Ba2LaO6Ru (R-3), Rb_Ba defect, 1 out of 6 by WC (remark: not the ground state; doubtful: it includes the strain energy of another functional's geometry) → substitution energy 3.43 eV
Ta2MoVS8 (Pmm2), neutral H interstitial, 24-atom cell, from the pure elements by rVV10 → formation energy -0.09 eV
Ga3N2P (P3m1), V_Ga× defect (next to 1 N), 24-site supercell, all Δμ = 0 relative to the elemental phases by DFT-LDA (remark: doubtful: it includes the strain energy of another functional's geometry) → formation energy 1.38 eV
TiMoMn4 (F-43m), Cu substituting for Mn, 1 in 16 by r2SCAN+rVV10 → density of states within about 0.4 eV of the Fermi level 1.220 states/eV per atom
La4N2Sn3Y2 (Imm2) by SevenNet-0 (machine-learned potential) → transverse speed of sound in a polycrystal 1.259 km/s, elastic Debye temperature 139.1 K
Bi5SbSe3Te6 (Cm) by PET-OMAD-S+D3(BJ) (machine-learned potential) → shear modulus (Hill average) 19.71 GPa, Young's modulus (Hill average) 51.40 GPa, Poisson's ratio (Hill average) 0.304
Cu2LaO4Y (11-20) surface (P-3m1), film thickness 9.2 Å by GGA-PBEsol → electron affinity 1.62 eV
MgCd2ZnTe4 (P1), Ag substituting for Mg, 1 in 4 by DFT-LDA (remark: doubtful: it includes the strain energy of another functional's geometry) → substitution energy 2.14 eV
CdSe2Zn (Pmn21) by PET-MAD-S 1.6 (machine-learned potential) → bulk modulus 53 GPa
Au8Ir (110) surface (I4/mmm), film thickness 18.2 Å by r2SCAN meta-GGA → density of states within about 0.2 eV of the Fermi level 0.521 states/eV per atom
La2Zn2In (P4/mbm), (100) surface, 14.4 Å film by r2SCAN+SOC → surface energy 0.97 J/m2
MnFe4Al3 (P4/mmm), (110) surface, 9.9 Å film by GGA-PBEsol (remark: doubtful) → density of states within about 0.2 eV of the Fermi level 0.958 states/eV per atom, spin polarisation near the Fermi level -0.18 %
Zr2CuS4 (I41/amd), Zn substituting for Cu, 1 in 4 by GFN1-xTB (tight binding) → density of states within about 0.4 eV of the Fermi level 1.794 states/eV per atom
Cu3Na2P2Rb (R-3m), P_i× defect, supercell of 32 atoms by HSE06 hybrid DFT → calculated widest gap near the Fermi level 0.336 eV, calculated gap between filled and empty levels 0.000 eV
MgN4W2Zn (Imm2) by r2SCAN meta-GGA → mean electron effective mass 0.63 m_e
Al3In5PSb7 (Pm), V_In× defect (site 5 of 5), 32-site supercell, all Δμ = 0 relative to the elemental phases by r2SCAN+SOC (remark: doubtful: it includes the strain energy of another functional's geometry) → formation energy 2.41 eV
BiNa2O4Sb (C2) by TM → calculated widest gap near the Fermi level 1.246 eV, calculated gap between filled and empty levels 1.246 eV
cubic perovskite strontium ferrate(IV), In_Fe defect, 1 out of 7 by r2SCAN meta-GGA → substitution energy 0.79 eV
Hf2PtAl2 (P4/mbm), neutral Pt interstitial, 40-atom cell, from the pure elements by r2SCAN meta-GGA → formation energy -1.38 eV
B-V2O5 (C2/c), Pt substituting for V, 1 in 8 by B3PW91 → calculated widest gap near the Fermi level 2.016 eV, calculated gap between filled and empty levels 2.016 eV, net spin moment of the cell 1 μB, largest spin moment on one atom 0.600 μB; vs lab value: undoped V2O5 (Pmmn): band gap = 2.3 eV
Sc5In3N8 (Cmmm), neutral Sc-on-In antisite (site 3 of 3), 32-atom cell by LC-ωPBE → calculated widest gap near the Fermi level 6.566 eV, calculated gap between filled and empty levels 6.566 eV
YScPd2Ga2 (P-3m1), (11-20) surface, 6.6 Å film by HSE06 hybrid DFT → density of states within about 0.2 eV of the Fermi level 0.563 states/eV per atom
PbVO3Cl (Pnma) by HISS+SOC → calculated smallest direct gap 3.867 eV; vs lab value: band gap = 2.25 eV (powder, diffuse reflectance)
CaHfIr (100) surface (P4/nmm), film thickness 9.0 Å by GGA-PBEsol → work function 3.34 eV